Calculated properties

TiReS₂Se₂ (space group P3m1, No. 156)
functional: r²SCAN+rVV10
remark: doubtful: it includes the strain energy of another functional's geometry
formation energy: -0.8 eV/atom

In₃PAs₂ (space group Imm2, No. 44)
functional: PBEsol
formation energy: -0.2 eV/atom

SnSb₂Te₄, 2D form
functional: rev-vdW-DF2
formation energy: -0.1 eV/atom

Pb₄TeSSe₂ (space group P4mm, No. 99), (1+1) SL
functional: SevenNet-l3i5 (machine-learned potential)
formation energy: -0.5 eV/atom

TiCo₂Al (space group P4/mmm, No. 123)
functional: PET-OMat-S (machine-learned potential)
formation energy: -0.6 eV/atom
experimental value: TiCo2Al (Fm-3m): formation enthalpy = -220 kJ/mol, or -0.57 eV/atom (powder, 298 K, high-temperature direct synthesis calorimetry)

CoNi₂Cu₃ (space group P3m1, No. 156)
functional: WC
remark: doubtful: it includes the strain energy of another functional's geometry
formation energy: 0.0 eV/atom

FeRuCo₂Ni₂ (space group Pc, No. 7), (2+2) SL
functional: PBE
formation energy: 0.1 eV/atom

CoNi₃Al₈ (space group C2/m, No. 12)
functional: r2SCAN
remark: doubtful: it includes the strain energy of another functional's geometry
formation energy: -0.4 eV/atom

Zr2NiPtGe2 (space group P-4m2), 1 + 1 superlattice
functional: PBEsol
formation energy: -0.9 eV/atom

Al₃SbAs₂ (space group P3m1, No. 156)
functional: r2SCAN
remark: doubtful: it includes the strain energy of another functional's geometry
formation energy: -0.5 eV/atom

ZrS₂, 2D form
functional: PBE+D3(BJ)
formation energy: -1.6 eV/atom

TaCo₂Al (space group P4/mmm, No. 123)
functional: PBE
formation energy: -0.4 eV/atom